## sodium nickel silicide (Na$_{2}$NiSi$_{11}$) (P4$_{2}$/mmc), NSP calculation
HSE06 hybrid DFT results
calculated band gap E$_{g}$: 0.00 eV

## vanadium oxide (V$_{2}$O$_{5}$) (P4/n)
GW (G0W0 from r²SCAN) results
calculated band gap E$_{g}$: 2.63 eV
experiment: V2O5 (Pmmn): band gap 2.06 eV (powder, diffuse reflectance)